Computed values

LDA run on ordered Hf0.5Zr0.5Se2 [I-4m2, tetragonal], neutral vacancy on the hafnium sublattice (VHf), supercell size: 30 atoms (remark: doubtful) finished: total spin moment ms of the cell = 0.000 Bohr magnetons
PBEsol run on ferroelectric lithium metatantalate, titanium dopant on a tantalum site (TiTa), sublattice concentration 1/8 finished: total spin moment ms of the cell = 1 Bohr magnetons, largest atomic spin magnetic moment = 0.115 Bohr magnetons
r2SCAN run on ordered Sn0.25Ge0.75 [Pmn21, orthorhombic] finished: cell parameter a = 4.165 angstrom, b-axis lattice constant = 13.68 angstrom, lattice parameter c = 7.219 angstrom
HSE06@PBE run on SnGeSTe [Cm], (010) surface, 4.2 Å film finished: electron affinity (EA) = 3.57 eV
r2SCAN run on SnGeO4 [P21/c], (010) surface, 9.8 Å film finished: electron affinity (EA) = 6.33 eV
PET-MAD-S 1.6 (machine-learned potential) run on ordered Ga0.25Al0.75P0.25Sb0.25As0.5 [Amm2, orthorhombic] finished: mean atomic volume = 23.8 A^3/atom
optB88-vdW run on GaAsP2Se6 [R3, rhombohedral], freestanding sheet, 4 layers thick (remark: doubtful) finished: electron affinity (EA) = 4.60 eV
PBEsol run on FeB-type hafnium monosilicide [Pnma, orthorhombic] finished: cell parameter a = 6.837 angstrom, b-axis lattice constant = 3.767 angstrom, lattice parameter c = 5.211 angstrom, density = 10.22 g/cc, average nearest-neighbor distance = 2.573 angstrom, shortest interatomic distance d_min = 2.455 angstrom; vs experiment: a = 6.889, b = 3.772, c = 5.223 Å (diffraction, on the paper's own axes), density 10.27 g/cm³ (FeB type)
HSE06@PBE run on ordered GaP0.5As0.5(11-20) [P3m1, trigonal], 3.9 Å thick layer finished: VBM depth below vacuum = 6.08 eV
SevenNet-0 (machine-learned potential) run on HfScB4 [Immm, orthorhombic] finished: mean atomic volume = 10.0 A^3/atom
PBE run on MoSi3C4 [P3m1] finished: C33 = 491.1 GPa, C44 = 107.7 GPa
PBE run on PbSi5C6(10-10) [P31m, trigonal], 9.6 Å thick layer finished: average nearest-neighbor distance = 1.868 angstrom, film thickness t from the outermost nuclear positions = 8.626 angstrom, shortest interatomic distance d_min = 1.766 angstrom
r2SCAN+D3(BJ) run on zinc-blende boron monoarsenide finished: vL (polycrystal) = 7.942 km s⁻¹, transverse acoustic velocity vT in polycrystalline form = 5.151 km s⁻¹, Debye temperature derived from elastic moduli = 705.8 K; vs experiment: Debye temperature 800 K (zincblende)
LDA run on WMo3Te5Se3 [Pm] (remark: doubtful) finished: average electron effective mass = 0.58 m₀
PBE run on potassium lutetium tetrafluoride(11-20) [R-3m, rhombohedral], 7.8 Å thick layer finished: VBM depth below vacuum = 7.26 eV
MACE-MPA-0 (machine-learned potential) run on molybdenum monoarsenide(11-20) [P63/mmc, hexagonal], 6.6 Å thick layer finished: surface formation energy = 1.52 J m⁻²